## cubic Gd1 H6 Ir1 Li1 (#216)
the Hubbard-I limit (on PBEsol, with multiplets scaled to measurement) results
f-ion valence in the Hubbard-I approximation: 3
energy cost of promoting an electron from the occupied bands into the f states within Hubbard-I: 3.4 eV